According to PBE, Al (aluminum) (at 2.5 GPa) has a bulk modulus of 90 GPa. In experiments on Al (Fm-3m) at ambient pressure, the bulk modulus is 70 GPa (approximate). According to PBEsol, AlBNAs (R3m) (-1% biaxial strain in the (0001) plane) has a bulk modulus of 164 GPa. According to r2SCAN, AgCuSn (No. 216) has a bulk modulus of 88 GPa. According to r2SCAN, CaPd (No. 221) (cell parameters taken from CaCd) has a bulk modulus of 16 GPa. According to PBE, ordered Na0.25Li0.75H (No. 221) has a bulk modulus of 32 GPa. At the PBEsol level, rock-salt TaC (Fm-3m) (at 8 GPa) shows a bulk modulus of 381 GPa. Experimentally, TaC (Fm-3m) at ambient pressure has a bulk modulus of 330 GPa (298 K, isothermal). At the PBEsol level, Ti (titanium) (No. 225) shows a bulk modulus of 115 GPa. In experiments on Ti (P63/mmc), the bulk modulus is 107.3 GPa (300 K). At the PBEsol level, B1 sodium fluoride (at 1.5 GPa) shows a bulk modulus of 57 GPa. Measurements on NaF (Fm-3m) at ambient pressure find a bulk modulus of 46.5 GPa (ultrasonic). According to PBEsol, SnPbTe2 (No. 123) has a bulk modulus of 47 GPa. At the PBEsol level, RbN3 (rubidium azide) (No. 166) shows a bulk modulus of 16 GPa. In the lab, RbN3 (I4/mcm) shows a bulk modulus of 18.4 GPa (295 K, in-situ high-pressure X-ray diffraction). According to PBEsol, CsCl-type ScAg has a bulk modulus of 92 GPa. According to PET-OMAD-S (machine-learned potential), cubic barium stannate (at 5 GPa) has a bulk modulus of 173 GPa. In the lab, BaSnO3 (cubic, Pm-3m) at ambient pressure shows a bulk modulus of 146 GPa (ceramic). According to PBEsol, LiAlGe (No. 129) has a bulk modulus of 44 GPa. At the PBEsol level, fcc strontium shows a bulk modulus of 13 GPa. When Sr (Fm-3m) is measured, the bulk modulus is 11.8 GPa (fcc, 293 K, adiabatic). According to PET-OMAD-S (machine-learned potential), half-Heusler TaFeSb has a bulk modulus of 161 GPa. According to PBEsol, ordered CdSe0.5S0.5 (No. 115) has a bulk modulus of 57 GPa.